C8H24N6NiO4 (P-1): calculated and measured properties

Volume. Calculations give 7.995 Å³/atom with rVV10, 7.189 Å³/atom with LDA+U and 7.713 Å³/atom with r2SCAN+rVV10. In the lab it is 8.43 Å³/atom (296 K, diffraction).